Computed values

crystal & space group & system & method & remark & ω_max(Γ) [cm-1] & measured \\
\hline
Pd2InHf & P4/mmm & using the Pd2InAl cell parameters & HSE06 hybrid DFT & without LO-TO splitting & 183 & - \\
B1 indium monoarsenide & - & (001)-plane biaxial strain: +2%, cell clamped out of plane & GFN1-xTB (tight binding) & without LO-TO splitting & 213 & unstrained InAs (F-43m): highest zone-centre phonon 216.3 cm⁻¹ (Raman line scan) \\
AgInSn2 & P4/mmm & - & HSE06 hybrid DFT & without LO-TO splitting & 104 & - \\
Pt4AgTiCu4 & Pmmm & (100) biaxial strain, ε = -3% & DFT (PBEsol) & without LO-TO splitting & 274 & - \\
ordered K0.5Na0.5ZnP & P-3m1 & - & DFT (PBEsol) & without LO-TO splitting & 337 & - \\
CsInRuH6 & P312 & - & DFT (PBEsol) & without LO-TO splitting & 1956 & - \\
D03 Mn3Ga & Fm-3m & - & r2SCAN meta-GGA & not the ground state; doubtful; without LO-TO splitting & 264 & - \\
ordered Cs0.5K0.5CaSb & P4mm & - & DFT (PBEsol) & without LO-TO splitting & 197 & - \\
Pt3Cd2 & P-3m1 & - & PET-MAD-S 1.6 (machine-learned potential) & without LO-TO splitting & 187 & - \\
SrBi2O6 & P-31m & at 9 gigapascals & r2SCAN meta-GGA & without LO-TO splitting & 627 & - \\
Ba2IrH5 & I4mm & - & DFT (PBEsol) & without LO-TO splitting & 1915 & - \\
ordered CsCuTe0.75Se0.25 & Cm & - & r2SCAN meta-GGA & without LO-TO splitting & 305 & - \\
ordered Mg0.4Hg0.2Zn0.4O & R3m & at 3 gigapascals & CHGNet 0.3.0+D3(BJ) (machine-learned potential) & without LO-TO splitting & 567 & - \\
Ta4ZnC2P & P-6m2 & - & HSE06 hybrid DFT & without LO-TO splitting & 675 & - \\
RuCo2Ni2 & R-3m & (0001) biaxial strain, ε = +0.8% & DFT (PBEsol) & without LO-TO splitting & 294 & - \\
Ru3PdAl4 & Pmmm & - & DFT (PBEsol) & without LO-TO splitting & 356 & - \\
8H-carborundum & - & at 5 gigapascals & DFT (PBEsol) & without LO-TO splitting & 963 & SiC (3-layer polytype, F-43m) at ambient pressure: highest zone-centre phonon 795 cm⁻¹ (Raman) \\
V3Mo & Cmcm & - & DFT (PBEsol) & without LO-TO splitting & 294 & - \\
ordered In0.6Ga0.4As0.8Sb0.2 & R3m & (0001) biaxial strain, ε = +1% & MACE-MPA-0 (machine-learned potential) & without LO-TO splitting & 233 & - \\
Cd6ZnS7 & R3m & - & PET-OMat-S (machine-learned potential) & without LO-TO splitting & 304 & - \\
LaCuAl6 & P4/mmm & - & PET-MAD-S 1.6 (machine-learned potential) & without LO-TO splitting & 423 & - \\
NbPt2 & Fd-3m & using the NbCo2 cell parameters & r2SCAN meta-GGA & without LO-TO splitting & 505 & - \\
Al2PtPd & P4/mmm & - & PET-OMat-S (machine-learned potential) & without LO-TO splitting & 332 & - \\
TiSnS2Se2 & P-3m1 & - & rVV10 & without LO-TO splitting & 296 & - \\